First-principles data

1. SrLa2TiO6 (R32, No. 155): SevenNet-l3i5 (machine-learned potential) (remark: without LO-TO splitting) highest-frequency Γ mode without LO–TO splitting 709 cm^-1
2. gallium(III) antimonide: DFT-PBEsol volume per atom 28.6 Å³ per atom
3. diiron nickel tetraoxide (Fd-3m, No. 227), at 5 GPa: revTPSS average DOS within approximately ±0.4 eV of the Fermi level 0.740 states/eV per atom, degree of spin polarisation around E_F -96.30 %, max. atomic spin moment m_s 1.290 Bohr magnetons [measured: NiFe2O4 (Fd-3m) at ambient pressure: ordered moment 4.73 μB (for Fe, octahedral site, neutron diffraction)]
4. Na2Pt (P63/mmc, No. 194), biaxially strained by +1.5% in the (10-10) plane, cell otherwise fixed: MACE-MPA-0 (machine-learned potential) (remark: without LO-TO splitting) highest-frequency Γ mode without LO–TO splitting 211 cm^-1
5. TiNbCSi (R3m, No. 160): DFT-PBE (remark: doubtful: it includes the strain energy of another functional's geometry) ΔE_f -0.61 eV/atom
6. Sr2RuBiO6 (P4/mmm, No. 123): DFT-PBE ρ 6.525 g/cm³, mean distance to the closest neighbouring atom 2.193 Å, lattice constant a 4.201 Å, cell length c 8.382 Å, avg. NN distance at the Bi site (6 neighbors) 2.150 Å
7. ordered CuS0.5Se0.5 (P3m1, No. 156): SevenNet-l3i5 (machine-learned potential) volume per atom 18.3 Å³ per atom
8. alpha-cobalt metal (P63/mmc, No. 194): DFT (r2SCAN) elastic constant C13 122.1 GPa, elastic constant C33 393.0 GPa, elastic constant C44 85.61 GPa, max. atomic spin moment m_s 1.817 Bohr magnetons, ν (Hill average) 0.338, polycrystalline longitudinal sound velocity 5.943 km/s [measured: C13 102.7 GPa (hexagonal, single crystal, adiabatic), C33 358 GPa (hexagonal, single crystal, 298 K, adiabatic), C44 75.5 GPa (hcp, single crystal), ordered moment 1.71 μB (powder, for Co), Poisson's ratio 0.31 (hexagonal), longitudinal speed of sound 5.73 km/s (298 K)]
9. manganese monoselenide (P63/mmc, No. 194), uniaxial [0001] strain of +0.5%: DFT (LDA) max. atomic spin moment m_s 3.675 Bohr magnetons
10. AgAl (R-3m, No. 166): DFT (r2SCAN) volume per atom 16.5 Å³ per atom
11. alpha-elemental tin (Fd-3m, No. 227), at 0.5 GPa: PET-MAD-S 1.6 (machine-learned potential) volume per atom 35.2 Å³ per atom [measured: Sn (Fd-3m) at ambient pressure: volume 34.19 Å³/atom (diffraction)]
12. Ca5ZnO6 (P-6m2), +3% biaxial strain in the (0001) plane, other dimensions held: GLLB-SC computed direct band gap 4.754 eV
13. WSnS4 (Pmma): PBE+D3(BJ) maximum first-shell S–neighbour separation r_max 2.433 Å
14. WTiO4 (Cmmm, No. 65): MACE-MPA-0 (machine-learned potential) (remark: doubtful: it relaxed to a cell whose proportions differ from the given one's by over 8%) volume per atom 11.6 Å³ per atom
15. BaSr2Ni6O12 (P-6): PBE+U max. atomic spin moment m_s 1.570 Bohr magnetons
16. CoMnCTe (Pmn21, No. 31): optB86b-vdW average DOS within approximately ±0.2 eV of the Fermi level 0.560 states/eV per atom, degree of spin polarisation around E_F -10.23 %, max. atomic spin moment m_s 2.261 Bohr magnetons
17. ordered Cd0.5Zn0.5Se (P3m1, No. 156): DFT-PBEsol Debye temperature derived from elastic moduli 215.2 K
18. CaLuAl4Ge4 (P2/m): DFT (r2SCAN) computed band gap E_g 0.00 eV
19. SrBi2TiO6 (R32, No. 155): LAK electron band mass 1.01 m₀
20. Li2BC2 (I4/mmm, No. 139), lattice parameters set to Ga2BC2 values: optB88-vdW average DOS within approximately ±0.2 eV of the Fermi level 0.534 states/eV per atom
21. WNb6 (Fmmm): DFT-PBEsol volume per atom 17.1 Å³ per atom
22. TaPtNi2Si4 (Pm, No. 6): PET-OMat-S (machine-learned potential) arithmetic mean of the Voigt and Reuss shear moduli 48.27 GPa, Hill-averaged Young's modulus 131.8 GPa, ν (Hill average) 0.365, polycrystalline longitudinal sound velocity 5.096 km/s, transverse sound velocity v_t of the polycrystalline aggregate 2.346 km/s, Debye temperature derived from elastic moduli 323.9 K
23. potassium trifluoromagnesate fluoroperovskite: SevenNet-l3i5+D3(BJ) (machine-learned potential) lowest ω_opt(Γ) (< 0 if imaginary) 150.6 cm^-1
24. VNb2N3 (Immm, No. 71): WC average DOS within approximately ±0.2 eV of the Fermi level 0.587 states/eV per atom, degree of spin polarisation around E_F 30.36 %, max. atomic spin moment m_s 1.320 Bohr magnetons